DFT results

PET-MAD-S 1.6 (machine-learned potential) predicts that NbMo3Te8 (Pm) (remark: doubtful: it includes the strain energy of another functional's geometry) has a formation energy of -0.32 eV per atom.

r2SCAN gives V(Hf)× (site 2 of 2) in Hf4WC5 (hafnium tungsten carbide) (R-3m) (supercell of 30 atoms) a density of states within about 0.4 eV of the Fermi level of 0.355 states/eV per atom.

r2SCAN gives F(O) (next to 2 Ti) in Ba2TiNbO6 (barium titanium niobium oxide) (Cmmm) (substitution level 1/18) a lattice constant a of 8.086 Å, a lattice constant b of 8.092 Å, a lattice constant c of 4.096 Å, a mean distance from the doped site to its 2 nearest neighbours of 2.225 Å and a change in volume per atom of 0.817 %.

PBE gives AlNbO4 (aluminum niobium oxide) (Cmc21) a mean electron effective mass of 2.52 electron masses.

optB88-vdW gives As(Ge) (site 2 of 3) in Ge3Si5W4 (Amm2) (substitution level 1/6) (remark: doubtful: it includes the strain energy of another functional's geometry) a substitution energy of 0.34 eV.

PBE predicts that Se(Cl) in monoclinic ClKO3 (substitution level 1/8) has a net spin moment of the cell of 1 μB and a largest spin moment on one atom of 0.251 μB.

PBEsol gives rutile IrO2 a lattice constant a of 4.479 Å and a lattice constant c of 3.156 Å. Experiment gives IrO2 (P42/mnm) a = 4.49, c = 3.14 Å (rutile).

r2SCAN+rVV10+SOC predicts that PtS2Se2Sn (C2/m) (remark: doubtful) has a mean electron effective mass of 0.45 electron masses.

PBE+D4 gives a neutral Mg interstitial in MgCd3S4 (Amm2) (32-atom cell) a computed widest gap near the Fermi level of 1.072 eV and a computed gap between filled and empty levels of 0.288 eV.

r2SCAN predicts that PbFe2S3 (Cmcm) has a net magnetic moment of 0.76 μB per atom.

PBE+D3 gives a (11-20)-oriented surface of HgZnO2 (mercury zinc oxide) (P3m1) (10.0 Å thin film) (remark: doubtful: it includes the strain energy of another functional's geometry) a surface energy of 0.88 J/m².

LDA gives an ultrathin sheet of α-GeSe (Pnma) (3-layer) an ionization potential of 4.78 eV. Measurements on GeSe (orthorhombic (GeS-type, Pnma)) find an ionisation energy of 5.47 eV (photoemission).

PBE+D3(BJ) gives Se substituting for S (next to 3 W) in WMoS4 (P-6m2) (1 in 16) a lattice constant a of 3.158 Å, a lattice constant c of 12.15 Å, a mean distance from the doped site to its 3 nearest neighbours of 2.528 Å and a change in volume per atom of 0.922 %.

PBEsol gives tr3-CaSi2(10-11) surface (9.7 Å thin film) a computed band gap of 0.00 eV. Experimentally, bulk CaSi2 (3-layer polytype, R-3m) has a band gap of 0 eV (metallic, no gap).

RPBE predicts that SnGeSi2O8 (C2) has a hole mass (harmonic mean over directions) of 3.211 m_e.

WC predicts that a (11-20)-oriented surface of ZnInAlO4 (zinc indium aluminum oxide) (R3m) (6.6 Å thin film) has an electron affinity of 4.47 eV.

PBE gives YPb2TaO6 (yttrium lead tantalum oxide) (Amm2) a mean electron effective mass of 0.45 electron masses.

PBE gives chalcopyrite AgGaS2 (I-42d) a volume of 22.3 Å³ per atom. In the lab, AgGaS2 (I-42d) shows a volume of 21.30 Å³/atom (diffraction).

r2SCAN+rVV10 gives an ultrathin sheet of InGa3Se4 (indium gallium selenide) (Cm) (2-layer) (remark: doubtful) an electron affinity of 3.92 eV.

PBEsol gives rock salt ClCs(110) surface (14.6 Å thin film) an ionization potential of 5.53 eV. In experiments on ClCs (Pm-3m), the ionisation energy is 7.71 eV (photoelectric threshold).

SevenNet-0 (machine-learned potential) predicts that a (11-20)-oriented surface of YAlO3 (yttrium aluminum oxide) (R-3c) (8.0 Å thin film) has a surface energy of 1.20 J/m².

HSE03 predicts that an ultrathin sheet of PtS2 (platinum sulfide) has a computed band gap of 2.44 eV.

TPSS gives Pt a computed band gap of 0.00 eV. As measured, it has a band gap of 0 eV (a metal, no gap).

MACE-MPA-0+D3(BJ) (machine-learned potential) predicts that V(Se)× in Se (P3121) (vs. pure elements, 27 atoms/cell) (remark: doubtful: it relaxed to a cell whose proportions differ from the given one's by over 8%) has a formation energy of 0.77 eV.